{"compound": "hexagonal BaIn2P2", "space_group": "P63/mmc, No. 194", "method": "GW (G0W0 from r²SCAN)", "calculated lowest direct bandgap [eV]": 0.726}
{"compound": "triclinic Al5Ge3", "space_group": "P1, No. 1", "method": "DFT-PBEsol", "electronic density of states near the Fermi level (within about 0.2 eV) [states/eV per atom]": 0.276, "modulus of rigidity (Hill average) [GPa]": 22.47, "Hill Young's modulus EH [GPa]": 59.45, "Poisson's ratio (Voigt–Reuss–Hill average)": 0.323, "polycrystalline longitudinal sound velocity [km/s]": 4.802, "isotropic aggregate VS [km/s]": 2.457}
{"compound": "rhombohedral SnPbO3", "space_group": "R3, No. 146", "method": "DFT-PBEsol", "mean atomic volume [Å3/atom]": 17.6, "measured": "SnPbO3 (Fd-3m): volume = 15.39 Å³/atom (diffraction)"}
{"compound": "orthorhombic BeZn3SeTe3", "space_group": "Amm2, No. 38", "method": "DFT-PBEsol", "remark": "doubtful", "relative permittivity εr (electronic contribution, averaged over directions)": 8.300, "zero-frequency electronic refractive index (directional average)": 2.881}
{"compound": "Hf4InGaC2", "space_group": "P-6m2", "method": "SevenNet-0 (machine-learned potential)", "modulus of rigidity (Hill average) [GPa]": 48.84, "Hill Young's modulus EH [GPa]": 129.4, "elastic stiffness coefficient c11 [GPa]": 197.8, "elastic stiffness coefficient c12 [GPa]": 84.06, "elastic stiffness coefficient c13 [GPa]": 92.39, "elastic stiffness coefficient c33 [GPa]": 173.3}
{"compound": "orthorhombic CrPt2", "space_group": "Immm, No. 71", "method": "DFT-PBEsol", "remark": "not the ground state; doubtful", "calculated Eg [eV]": 0.00}
{"compound": "hexagonal Mg2CaBN3", "space_group": "P63/mmc, No. 194", "method": "MACE-MPA-0 (machine-learned potential)", "lowest zone-center optical phonon frequency (negative if imaginary) [cm-1]": 62.63}
{"compound": "PdCoO2 delafossite", "system": "+3.6% shear strain between [11-20] and [1-100]", "method": "DFT-r2SCAN", "resistivity ρ at 300 K [μΩ·cm]": 4.9, "measured": "unstrained PdCoO2 (R-3m): resistivity = 3.05 μΩ cm (in the basal plane, 295 K, ion-beam-patterned bars)"}
{"compound": "tetragonal Ca3Ga2O6", "space_group": "I4/mmm, No. 139", "system": "at 3 GPa", "method": "DFT-r2SCAN", "remark": "without LO-TO splitting", "maximum zone-center phonon frequency (no LO-TO splitting) [cm-1]": 718}
{"compound": "monoclinic Li2YBiTe4", "space_group": "P2/m, No. 10", "method": "DFT-r2SCAN", "lowest zone-center optical phonon frequency (negative if imaginary) [cm-1]": 34.20}
{"compound": "rhombohedral Ba3Lu4O9", "space_group": "R32, No. 155", "method": "r²SCAN+D3(BJ)", "electron band mass [m0]": 0.60}
{"compound": "orthorhombic RbMgCuSe2", "space_group": "Cmme, No. 67", "method": "DFT-r2SCAN", "mean atomic volume [Å3/atom]": 27.2}
{"compound": "triclinic Ta4Mn", "space_group": "P-1, No. 2", "method": "PET-OMat-S (machine-learned potential)", "mean atomic volume [Å3/atom]": 16.8}
{"compound": "orthorhombic KAlSeTe", "space_group": "I212121, No. 24", "system": "+3.6% uniaxial strain along [010]", "method": "DFT (LDA)", "mean atomic volume [Å3/atom]": 30.7}
{"compound": "monoclinic MgSeS", "space_group": "Cm, No. 8", "method": "MS0", "mean atomic volume [Å3/atom]": 22.6}
{"compound": "rhombohedral C5P4", "space_group": "R3c, No. 161", "system": "at 1.5 GPa", "method": "r²SCAN+D3(BJ)", "lowest zone-center optical phonon frequency (negative if imaginary) [cm-1]": 41.17}